Within r2SCAN, MgHgSeTe (space group R3m, #160) (-4.5% strain along [1-100], no Poisson relaxation) is found to have an elastic strain energy of 14.27 meV/atom and an axial stress under uniaxial loading (tensile positive) of -3.301 GPa.

InGaNAs (space group R3m, #160) (biaxial ε∥ = +2%, (11-20) plane) was studied in revPBE, where its mean atomic volume equals 20.5 A^3/atom.

Within PBE, cubic boron antimonide is found to have a harmonic average of the effective mass of holes over crystal directions of 0.203 m₀.

Within rVV10, cubic perovskite CaHfO3 (space group Pm-3m) (at 4 GPa) (remark: doubtful) is found to have a harmonic average of the effective mass of holes over crystal directions of 1.264 m₀.

cubic boron monoarsenide (under 3 GPa pressure) was studied in PBE+D3(BJ), where its mean atomic volume equals 13.3 A^3/atom. Experiment gives BAs (F-43m) at ambient pressure a volume of 13.63 Å³/atom (diffraction).

niobium monophosphide (NbP) (space group P63/mmc, #194) (atoms initially in the NiAs-type arrangement) was studied in RPBE, where its mean atomic volume equals 16.2 A^3/atom.

Within PET-OMat-S (machine-learned potential), GaAlB3N5 (space group R3m, #160) (biaxial ε∥ = +0.75%, (11-20) plane) is found to have an elastic strain energy of 1.479 meV/atom and a mean in-plane stress σ∥ (positive = tensile) of 4.134 GPa.

magnesium metagermanate (MgGeO3) (space group R32, #155) was studied in SevenNet-0+D3(BJ) (machine-learned potential), where its incompressibility equals 173 GPa. Experiment gives MgGeO3 (ilmenite, R-3) a bulk modulus of 187 GPa (powder, isothermal, K' assumed 4, cubic anvil press XRD).

Within mBJ, SnC3O8 (space group C2, #5) is found to have a conduction-band effective mass of 0.88 m₀.

Ga4PAs2Sb (space group Amm2, #38) (+2% strain along [010], no Poisson relaxation) was studied in PBE, where its mean NN distance equals 2.483 Å, its minimum first-shell distance around Sb equals 2.600 Å and its maximum distance from Sb to its first-shell neighbors equals 2.649 Å.

TiNb2TaC4 (space group P2/m) was studied in PET-OMat-S (machine-learned potential), where its frequency of the lowest Γ-point optical mode (negative values denote imaginary frequencies) equals 114.3 cm⁻¹.

wurtzite ZnSe (space group P63mc) was studied in LDA (remark: without LO-TO splitting), where its maximum zone-center phonon frequency (no LO-TO splitting) equals 222 cm⁻¹. Experiment gives ZnSe (zinc blende, F-43m) a highest zone-centre phonon of 205 cm⁻¹ (powder, 300 K, Raman scattering).

WMo3Te8 (space group Pm, #6) was studied in r²SCAN+D3(BJ), where its unit-cell parameter a equals 6.311 Å, its b equals 3.499 Å, its cell length c equals 14.03 Å, its calculated density equals 8.006 g/cm³, its mean NN distance equals 2.735 Å and its lattice parameter β (conventional cell) equals 92.56 °.

Within RPBE, LiCaPb2 (space group F-43m, #216) (remark: without LO-TO splitting) is found to have a maximum zone-center phonon frequency (no LO-TO splitting) of 186 cm⁻¹.

ScMn5Sn2C2 (space group I4/mmm) (-0.75% biaxial strain in the (110) plane) was studied in MACE-MPA-0 (machine-learned potential), where its mean atomic volume equals 13.2 A^3/atom.

LaY4N5 (space group R-3m) was studied in r2SCAN, where its harmonic average of the effective mass of holes over crystal directions equals 0.431 m₀, its arithmetic mean of the Voigt and Reuss shear moduli equals 111.8 GPa, its Young's modulus (Voigt–Reuss–Hill average) equals 271.8 GPa, its elastic tensor component C11 equals 304.6 GPa and its elastic tensor component C12 equals 84.10 GPa.

CuGaSSe (space group Cc, #9) was studied in PET-OMat-S (machine-learned potential), where its E_f equals -0.52 eV per atom.

CdMgTe2 (space group P3m1, #156) was studied in GLLB-SC, where its conduction-band effective mass equals 0.14 m₀.

high quartz (silicon(IV) oxide) was studied in GLLB-SC, where its calculated direct gap Eg,dir equals 9.705 eV. As measured, SiO2 (P42/mnm) has an optical gap of 8.75 eV (single crystal, 290 K, optical absorption threshold).

A sheet of Zr2PtSe6 was studied in PBE, where its E_vac − E_VBM equals 5.53 eV.

Within PBE, Ag5PS4Cl2 (space group Amm2, #38) (biaxial ε∥ = +0.8%, (010) plane) is found to have a mean atomic volume of 22.3 A^3/atom. When unstrained Ag5PS4Cl2 (Amm2) is measured, the volume is 21.53 Å³/atom (diffraction).

ditantalum pentoxide (Ta2O5) (space group Pmmn, #59) (+2.25% biaxial (001) strain at constant perpendicular cell length) was studied in PBEsol, where its conduction-band effective mass equals 0.42 m₀.

Within SCAN, Cs2AgBiF6 (space group Fm-3m, #225) is found to have a calculated band-gap energy of 2.88 eV.

Within LDA, potassium chlorostannate (K2SnCl6) (space group Fm-3m, #225) ([110] axis strained uniaxially by +2.4%) is found to have a mean atomic volume of 25.0 A^3/atom. Measurements on unstrained K2SnCl6 (Fm-3m) find a volume of 27.64 Å³/atom (diffraction).